{"formula": "monoclinic Ca₂BrCl₃", "sg": "P2₁/m, monoclinic", "xc": "r²SCAN+rVV10", "magnetic moment per atom [μ_B/atom]": 0.00}
{"formula": "orthorhombic Mg(CO₂)(SO₄)", "sg": "Imm2, orthorhombic", "xc": "r2SCAN", "magnetic moment per atom [μ_B/atom]": 0.00}
{"formula": "triclinic As₃SeS₅I", "sg": "P1, triclinic", "xc": "r²SCAN+D4", "volume [Å3/atom]": 29.2}
{"formula": "orthorhombic WICl₂", "sg": "Cmcm, orthorhombic", "xc": "r²SCAN+U+rVV10", "computed direct band gap [eV]": 2.93}
{"formula": "matlockite PbClF", "case": "start: r²SCAN", "measured": "band gap 5.2 eV (single crystal, reflection spectroscopy)", "xc": "G0W0 from r²SCAN", "smallest vertical quasi-particle gap at the G₀W₀ level with an r²SCAN reference [eV]": 5.48, "smallest vertical gap minus band gap by single-shot GW on r2SCAN orbitals [eV]": 0.05}
{"formula": "monoclinic Rb₃BAs₂", "sg": "C2/c, monoclinic", "measured": "volume 34.62 Å³/atom (diffraction)", "xc": "HSEsol", "volume [Å3/atom]": 33.7}
{"formula": "Li3FeH7", "sg": "P1", "xc": "r2SCAN", "computed direct band gap [eV]": 2.50}
{"formula": "low-cristobalite AlPO4", "sg": "C2221", "case": "compare: elements", "measured": "AlPO4 (phase not stated): formation enthalpy -1733.8 kJ/mol (single crystal, 298 K)", "xc": "BEEF-vdW", "energy of formation ΔE_f at the BEEF-vdW level [eV per atom]": -2.647, "formation energy uncertainty from the BEEF-vdW ensemble [eV per atom]": 0.237}
{"formula": "hexagonal Nd₃Fe₂Ni₉B₄", "sg": "P6/mmm, hexagonal", "xc": "r2SCAN", "remark": "4f moments left out", "largest atom-resolved magnetic moment [μB]": 3.00, "spontaneous magnetization [T]": 0.29, "spin polarization ratio at the Fermi energy (absolute value) [%]": 27, "energy gain of the FM state over the most stable alternative spin configuration [meV per magnetic atom]": 42.1}
{"formula": "rhombohedral Fe₃Co₂Ir₃", "sg": "R3̄m, rhombohedral", "xc": "r2SCAN", "magnetic moment per atom [μ_B/atom]": 2.06}
{"formula": "triclinic BiAlBr₆", "sg": "P1̄, triclinic", "xc": "PBE", "ρ [g/cm^3]": 3.69, "decomposition energy ΔE_d (compound minus competing phases) [meV atom⁻¹]": 10, "cohesive energy per atom [eV per atom]": 2.71}
{"formula": "Li2AuF5", "sg": "I4/m", "xc": "r2SCAN", "volume [Å3/atom]": 13.6}
{"formula": "orthorhombic LaFeO₄", "sg": "Cmc2₁, orthorhombic", "xc": "PBE", "largest atom-resolved magnetic moment [μB]": 2.01, "spontaneous magnetization [T]": 0.00, "energy gain of the FM state over the most stable alternative spin configuration [meV per magnetic atom]": -20}
{"formula": "Mn7Ni2Sb8", "sg": "Cm", "xc": "r2SCAN", "E_form [eV per atom]": -0.18}
{"formula": "cubic Sc₄Ni₇Si₆", "sg": "Im3̄m, cubic", "xc": "r2SCAN", "E_form [eV per atom]": -0.77}
{"formula": "rhombohedral Na₄CuF₅", "sg": "R3̄m, rhombohedral", "xc": "PBEsol", "volume [Å3/atom]": 13.1}
{"formula": "orthorhombic RbFeCl₄", "sg": "Amm2, orthorhombic", "xc": "r²SCAN+U+rVV10", "largest atom-resolved magnetic moment [μB]": 3.94, "spontaneous magnetization [T]": 0.00, "energy gain of the FM state over the most stable alternative spin configuration [meV per magnetic atom]": -210.3}
{"formula": "γ-Ca₂SiO₄", "xc": "HSE06", "magnetic moment per atom [μ_B/atom]": 0.00}
{"formula": "AuGaO2", "sg": "P63/mmc", "xc": "r2SCAN", "volume [Å3/atom]": 12.0}
{"formula": "tetragonal RbClF₂", "sg": "I4/mcm, tetragonal", "xc": "r²SCAN+rVV10", "volume [Å3/atom]": 19.8}
{"formula": "cubic TiH", "sg": "Fm3̄m, cubic", "xc": "PBEsol, harmonic", "lowest Γ-point optical phonon frequency (PBEsol, negative if imaginary) [cm⁻¹]": 932, "highest zone-centre vibrational frequency in PBEsol neglecting LO–TO splitting [cm⁻¹]": 932, "PBEsol-calculated frequency of the lowest-lying cell-doubling phonon (negative for an unstable mode) [cm⁻¹]": 158, "GGA-PBEsol frequency of the leading phonon instability (negative, 0 if absent) [cm⁻¹]": -45, "PBEsol highest phonon frequency ω_max [cm⁻¹]": 962}
{"formula": "cubic LaPtSb", "sg": "F4̄3m, cubic", "xc": "HSE06", "computed direct band gap [eV]": 0.78}
{"formula": "hexagonal Zr₅MnGa₃", "sg": "P6₃/mcm, hexagonal", "case": "double counting: fixed, kelvin: 600", "xc": "PBEsol+DMFT at 600 K with a fixed double counting", "share of the density of states projected onto magnetic ions at the poorer gap edge in dynamical mean-field theory (0 if there is no gap or a wide band sets it) [%]": 0.0}
{"formula": "tetragonal Ru₂TaSi", "sg": "I4/mmm, tetragonal", "xc": "PBE", "magnetic moment per atom [μ_B/atom]": 0.00}